YCoIrGa2 in P4/nmm (no spin) was studied in GGA-PBE, where its D_calc equals 9.27 g/cm³, its E_coh equals 4.91 eV atom⁻¹ and its electronic density of states at the Fermi level N(EF) equals 0.69 per eV per atom.
Within r²SCAN+rVV10, calcium carbide (CaC2) in I4/mmm is found to have a magnetization M of 0.00 μB/atom.
Within r²SCAN+rVV10, PbPd2O6 in R-3 is found to have a D_calc of 7.94 g/cm³ and an E_coh of 3.84 eV atom⁻¹.
In the lab, Pb2WO5 (C2/c) shows a band gap of 3.4 eV (powder, UV/Vis reflectance edge). Pb2WO5 in P4mm was studied in HSE06 hybrid DFT, where its calculated Eg (direct) equals 3.95 eV.
Within r²SCANh, CsAs3O4Cl2 in P1 is found to have a calculated energy band gap of 4.85 eV.
Within r2SCAN meta-GGA, Mn2CoAs2 in P2_1/m is found to have a V/N of 15.6 Å³/atom.
TiNbBe3Al in P63mc was studied in r2SCAN meta-GGA, where its D_calc equals 4.34 g/cm³, its decomposition energy ΔEd (compound minus competing phases) equals 29 meV per atom and its electronic density of states at the Fermi level N(EF) equals 0.44 per eV per atom.
lithium calcium borate (LiCaBO3) in P-1 was studied in r2SCAN meta-GGA, where its D_calc equals 2.65 g/cm³, its decomposition energy ΔEd (compound minus competing phases) equals 16 meV per atom and its E_coh equals 5.92 eV atom⁻¹.
Within r²SCAN+rVV10, AgTe3I in Pmna is found to have a D_calc of 6.01 g/cm³, a decomposition energy ΔEd (compound minus competing phases) of 2 meV per atom and an E_coh of 2.54 eV atom⁻¹.
Within r2SCAN meta-GGA, YbNiC2 in Cc (no spin) is found to have a calculated energy band gap of 0.00 eV.
Experimentally, DyAg2In (Fm-3m) has a volume of 20.62 Å³/atom (diffraction). DyAg2In in Fm-3m was studied in r2SCAN meta-GGA, where its V/N equals 20.8 Å³/atom.
Measurements on Ba(NH2)2 (Cc) find a density of 3.38 g/cm³ (pycnometry). Within r2SCAN meta-GGA, barium amide (Ba(NH2)2) in I4_1/amd is found to have a D_calc of 2.77 g/cm³, a decomposition energy ΔEd (compound minus competing phases) of -75 meV per atom and an E_coh of 3.59 eV atom⁻¹.
Within r2SCAN meta-GGA, LiTaTeO6 in R3 is found to have a formation energy from the elements of -2.08 eV atom⁻¹.
LaNiSb in P6_3/mmc (compare: mixture) was studied in RPBE against the same mixture, where its RPBE energy relative to the mixture of competing phases equals -14 meV per atom.
LaUPt4 in F-43m was studied in GGA-PBE, where its V/N equals 19.6 Å³/atom.
Within r2SCAN meta-GGA, RbErBeO3 in P6_3/mmc (remark: 4f moments left out) is found to have a magnetization M of 0.00 μB/atom.
Within r²SCAN+rVV10, PaAg2 in R-3m is found to have a V/N of 20.2 Å³/atom.
Ni7Se6 in P-62m was studied in r2SCAN meta-GGA, where its transport spin polarization for the optimal current direction equals 0.0 %, its maximum altermagnetic spin splitting equals 0.58 eV, its average altermagnetic spin splitting equals 0.093 eV and its stabilization energy of the best altermagnetic state over the best non-altermagnetic state equals 67.6 meV per magnetic atom.
MnH2F4 in Fdd2 was studied in r²SCAN+U+rVV10, where its D_calc equals 3.13 g/cm³ and its decomposition energy ΔEd (compound minus competing phases) equals 19 meV per atom.
Within GGA-PBE, Sm2Rh4InPb in P4/mmm is found to have a bulk modulus B0 of 121 GPa.
perovskite NaVF3 was studied in r²SCAN+rVV10, where its D_calc equals 3.65 g/cm³, its decomposition energy ΔEd (compound minus competing phases) equals -9 meV per atom and its E_coh equals 4.80 eV atom⁻¹.
TiMnP in Pnma was studied in r2SCAN meta-GGA, where its G equals 123 GPa and its Young's modulus equals 295 GPa.
Within GGA-PBE, sodium orthothioborate (Na3BS3) in R-3c is found to have a formation energy from the elements of -0.92 eV atom⁻¹.
Within r²SCAN+rVV10, TiCCl5F3 in P-1 is found to have a formation energy from the elements of -1.72 eV atom⁻¹.
Ba3SrBi2O9 in P-3m1 was studied in r2SCAN meta-GGA, where its D_calc equals 7.07 g/cm³ and its E_coh equals 4.71 eV atom⁻¹.
Within r2SCAN meta-GGA, TmPd6Sb in P4/mmm is found to have a D_calc of 11.73 g/cm³ and an electronic density of states at the Fermi level N(EF) of 0.233 per eV per atom.
In experiments on NaUO3 (Pnma), the ordered moment is 0.2 μB (for U, low-temperature neutron powder diffraction). Within r2SCAN meta-GGA, sodium uranate(V) (NaUO3) in Im-3 is found to have a maximum local moment m_max of 0.91 μ_B, a net magnetization of 0.00 T and an energy of the lowest non-ferromagnetic order relative to the ferromagnetic state of -12 meV per magnetic atom.
Within r2SCAN meta-GGA, TmCuAl in P-62m is found to have a bulk modulus B0 of 95 GPa.
Within GW (G₀W₀@r²SCAN), RuPSe in P2_1/c is found to have a calculated energy band gap of 1.70 eV.
Na2SnS3 in Cc was studied in r2SCAN meta-GGA, where its formation energy from the elements equals -0.97 eV atom⁻¹.
Within r²SCAN+rVV10, Li3GdCl6 in C2/m is found to have a D_calc of 3.00 g/cm³ and an E_coh of 4.02 eV atom⁻¹.
CuNiO2 in C2 was studied in r²SCAN+U, where its transport spin polarization for the optimal current direction equals 0.0 %, its maximum altermagnetic spin splitting equals 0.00 eV, its average altermagnetic spin splitting equals 0.000 eV and its stabilization energy of the best altermagnetic state over the best non-altermagnetic state equals -2.1 meV per magnetic atom.